Computed values

Task: estimate the DFT-PBE result for N2 V1 W1 in P6̄m2, #187.
Answer: C13 176.8 GPa, C33 797.3 GPa, C44 184.0 GPa, isotropic Poisson ratio (VRH) 0.237, polycrystalline longitudinal sound velocity 7.541 km s⁻¹ and polycrystalline transverse sound velocity 4.429 km s⁻¹

Task: estimate the PBE+D3(BJ) result for an atomically thin sheet of Sb2 Se1 Te2 in Pm, #6 (N = 2 layers).
Answer: calculated direct band gap 0.429 eV
Measurements on bulk Sb2 Se1 Te2 (alloy, R-3m) find a band gap of 0.24 eV (300 K, infrared transmission).

Task: estimate the DFT (LDA) result for the (001) surface of europium(II) sulfide (EuS) in Fm3̄m, #225 (thickness t = 11.4 Å).
Answer: magnetic moment 3.46 μB/atom

Task: estimate the DFT-PBEsol result for the (111) surface of Ga1 Ni3 in Pm3̄m, #221 (thickness t = 8.1 Å) (remark: doubtful).
Answer: electronic density of states near the Fermi level (within about 0.2 eV) 1.021 states/eV per atom and largest local magnetic moment (spin contribution) 0.278 μB

Task: estimate the SevenNet-l3i5+D3(BJ) (machine-learned potential) result for substitutional N on the O site (N_O) in C1 Ge2 O2 in I4̄m2, #119 (biaxially strained by -0.5% in the ordered crystal's own (001) plane, 1 out of 10).
Answer: substitution energy 3.37 eV

Q: What does PW91 give for the (110) surface of Ge4 Nb1 Ti1 in F222, #22 (thickness t = 8.6 Å)?
A: The E_vac − EF is 4.11 eV.

Task: estimate the DFT (LDA) result for the (100) surface of bismuth(III) selenide (Bi₂Se₃) in Pnma, #62 (thickness t = 5.8 Å).
Answer: specific surface energy 0.23 J m-2

Q: What does DFT-HSE06 give for the (112̄0) surface of As1 Ga3 P1 Sb1 in P3m1, #156 (thickness t = 6.1 Å)?
A: The calculated direct band gap is 0.934 eV.

Q: What does DFT-PBE give for a neutral Te-site vacancy (V_Te) (10-fold site) in Ba1 H2 Te2 Ti1 in Pmm2, #25 (+0.75% biaxial strain in the (100) plane of the ordered structure, 24-atom supercell, referenced to the pure elements)?
A: The formation energy E_f is 1.55 eV.

Task: estimate the vdW-DF-cx result for the (001) surface of HfVO4 in P21 (14.9 Å film) (remark: doubtful: it includes the strain energy of another functional's geometry).
Answer: specific surface energy 2.76 J m-2

Q: What does PBE+D3 give for the (112̄0) surface of C3 Ge1 Si3 Sn1 in P3m1, #156 (thickness t = 8.4 Å)?
A: The E_vac − EF is 4.53 eV.

Q: What does HSE03 give for the (101̄0) surface of Pb3 S1 Te2 in P3̄m1, #164 (thickness t = 11.7 Å)?
A: The electron affinity is 4.11 eV.

Q: What does DFT-PBEsol give for substitutional Zn on the Ga site (Zn_Ga) in Ga1 Ti2 in P6₃/mmc, #194 (on 1 of 12 sublattice sites)?
A: The electronic density of states near the Fermi level (within about 0.4 eV) is 1.096 states/eV per atom.

Q: What does DFT-PBE give for the (010) surface of ordered NbAs₀.₅P₀.₅ in Imm2, #44 (thickness t = 5.1 Å)?
A: The E_vac − EF is 4.39 eV.

Q: What does DFT-PBE give for the (010) surface of ordered Hf₀.₅Zr₀.₅O₂ in P2₁/m, #11 (thickness t = 7.1 Å)?
A: The VBM depth below vacuum is 5.79 eV.

Q: What does DFT-PBEsol give for a neutral O interstitial (Oᵢ) in Cs3 F2 H1 in Immm, #71 (30-atom cell, μi = μi(pure element))?
A: The formation energy E_f is -3.52 eV.

Task: estimate the DFT-r2SCAN result for the (11-20) surface of Ga2SbBi in R3m (6.7 Å film).
Answer: VBM depth below vacuum 4.50 eV

Q: What does optB86b-vdW give for hexagonal diamond Si in P63/mmc?
A: The calculated largest eigenvalue gap in the neighborhood of the Fermi level is 0.439 eV and the calculated E_LUMO − E_HOMO is 0.439 eV.
Experimentally, it has a band gap of 1.2 eV (4-layer polytype, optical transmission).

Q: What does DFT-r2SCAN give for Bi2 Th1 in P4/nmm, #129?
A: The lattice constant a is 4.542 Å, the c lattice constant is 9.374 Å, the mass density is 11.16 g/cm3, the average nearest-neighbor distance is 3.278 Å and the shortest interatomic distance is 3.212 Å.
As measured, it has a = 4.495, c = 9.308 Å (C38 (Cu2Sb type)).

Q: What does GLLB-SC give for CdHgZnTe3 in Imm2?
A: The average electron effective mass is 0.04 m_e.

Task: estimate the DFT-PBEsol result for C1 Ge3 Si2 in Cm, #8.
Answer: mean atomic volume 17.4 A^3/atom

Task: estimate the DFT-HSE06 result for ordered In₀.₂Al₀.₈P₀.₆As₀.₄ in Cm, #8.
Answer: calculated band gap 1.92 eV

Task: estimate the PBEsol+D3(BJ) result for the (110) surface of fluorite-type Al₂Cu (thickness t = 6.1 Å) (remark: doubtful: it includes the strain energy of another functional's geometry).
Answer: specific surface energy 1.89 J m-2

Q: What does DFT-PBEsol give for Ca2 Cl1 Sb1 in P3m1, #156?
A: The polycrystalline shear modulus in the Voigt-Reuss-Hill approximation is 9.38 GPa, the Hill-averaged Young's modulus is 25.45 GPa, the C11 is 46.52 GPa, the C12 is 20.48 GPa and the C13 is 20.40 GPa.